With DFT-HSE06, we obtain for monoclinic Ge4Se3Te in #6 (under uniaxial strain of +1.6% in the [010] direction) a calculated Eg^dir of 1.131 eV. With PET-OMat-S (machine-learned potential), we obtain for tetragonal TiNi4Ge5 in #123 (remark: without LO-TO splitting) a highest phonon wavenumber at q = 0 (without LO–TO splitting) of 243 1/cm. With PET-OMAD-S (machine-learned potential), we obtain for orthorhombic La2AsSb in #74 a formation energy of -1.20 eV/atom. Calculations on tetragonal CoGaAl in #131 (under uniaxial strain of +2% in the [001] direction) with TM yield a density of electronic states g(E) within roughly 0.2 eV on either side of the Fermi level of 0.517 states/eV per atom, an E_strain of 6.016 meV atom⁻¹ and an axial stress under uniaxial loading (tensile positive) of 5.468 GPa. With DFT-r2SCAN, we obtain for tetragonal VB in #141 (at a pressure of 10 GPa) a cell volume per atom of 8.7 Å³ per atom. In the lab, VB (Cmcm) at ambient pressure shows a volume of 9.16 Å³/atom (295 K, diffraction). Calculations on Au2Pb5 in R-3m (at 0.5 GPa) with r2SCAN-L yield a density of electronic states g(E) within roughly 0.2 eV on either side of the Fermi level of 0.537 states/eV per atom. With DFT-HSE06, we obtain for La4Bi3Te in Cmmm (remark: doubtful: it includes the strain energy of another functional's geometry) a ΔE vs. I4/mmm order of 1.992 meV atom⁻¹. With MACE-MPA-0 (machine-learned potential), we obtain for tetragonal CoFe2Ni9 in #123 a formation energy of -0.05 eV/atom. With DFT-HSE06, we obtain for orthorhombic Pd4Ag2Au in #71 a formation energy of -0.11 eV/atom. Calculations on hexagonal Hf3Ti3CoSeS in #174 (under biaxial strain of -0.8% in the (0001) plane) with DFT-HSE06 yield a cell volume per atom of 16.1 Å³ per atom. Calculations on BaRh3Sn2 in P6/mmm (-3% biaxial strain in the (11-20) plane) with DFT-r2SCAN yield a cell volume per atom of 20.5 Å³ per atom. Calculations on C10H16O5 in P1 (at 2 GPa) with r2SCAN+D3(BJ) yield a cell volume per atom of 7.3 Å³ per atom. In the lab, C10H16O5 (P1) at ambient pressure shows a volume of 8.60 Å³/atom (200 K, diffraction). Calculations on orthorhombic Sr2Co3O5 in #71 with MACE-MPA-0 (machine-learned potential) yield a cell volume per atom of 13.2 Å³ per atom. With HISS, we obtain for orthorhombic RuF2Br2 in #65 (remark: not the ground state) a maximum spin magnetic moment on a single atom of 1.440 μB. With DFT-HSE06, we obtain for tetragonal Ga3Al2As5 in #119 (under biaxial strain of -1% in the (001) plane) (remark: doubtful: the k-mesh, or the interpolation on it, may be too coarse) a calculated Eg^dir of 1.961 eV. In experiments on Al0.40Ga0.60As (alloy, F-43m), the band gap is 1.92 eV (film, 296 K, band-edge photoluminescence peak energy, composition by AES). With DFT-HSE06, we obtain for monoclinic Sn2TiSe3Te3 in #8 (remark: doubtful: it includes the strain energy of another functional's geometry) a formation energy of -0.46 eV/atom. Calculations on B1 InN (under biaxial strain of -1.6% in the (001) plane) with SevenNet-l3i5 (machine-learned potential) yield a softest optical mode frequency at q = 0 (negative if unstable) of 179.2 1/cm. With rev-vdW-DF2, we obtain for monoclinic LiH3NCl in #4 a formation energy of -0.91 eV/atom. Experiment gives LiH3NCl (phase not stated) a formation enthalpy of -121.1 kcal/mol (single crystal). Calculations on trigonal Mg2BeCd3Se6 in #156 with PET-OMat-S (machine-learned potential) yield a GH of 15.33 GPa, a Hill-averaged Young's modulus of 41.46 GPa, a c11 of 65.08 GPa, a c12 of 36.76 GPa, a c13 of 32.57 GPa and a c33 of 88.57 GPa. Calculations on tetragonal InCuFe2S4 in #121 with DFT-PBEsol yield a lattice parameter a of 5.324 Å, a unit-cell edge length c of 10.58 Å, a ρ_calc of 4.632 g/cm3, a mean nearest-neighbour distance of 2.270 Å, a shortest Cu–X distance (X in the first shell) of 2.264 Å and a maximum first-shell bond length around copper of 2.264 Å. With DFT-PBEsol, we obtain for tetragonal Rh3IrAl4 in #123 a density of electronic states g(E) within roughly 0.2 eV on either side of the Fermi level of 0.294 states/eV per atom, a GH of 109.3 GPa, a Hill-averaged Young's modulus of 281.5 GPa, a c11 of 345.1 GPa, a c12 of 157.7 GPa and a c13 of 160.7 GPa. With DFT-PBEsol, we obtain for AuMnS2 in C2/c a ρ_calc of 8.022 g/cm3, a mean nearest-neighbour distance of 2.283 Å, a lattice parameter a of 14.55 Å, a b of 3.257 Å, a unit-cell edge length c of 5.720 Å and a cell angle beta (conventional cell) of 105.1 °. With PET-OMat-S (machine-learned potential), we obtain for Au3CuInBi in P3m1 (remark: doubtful: it relaxed to a cell whose proportions differ from the given one's by over 8%; without LO-TO splitting) a highest phonon wavenumber at q = 0 (without LO–TO splitting) of 179 1/cm. Calculations on tetragonal Cd4MnSe4Te in #82 with r2SCAN+rVV10 yield a formation energy of -0.71 eV/atom.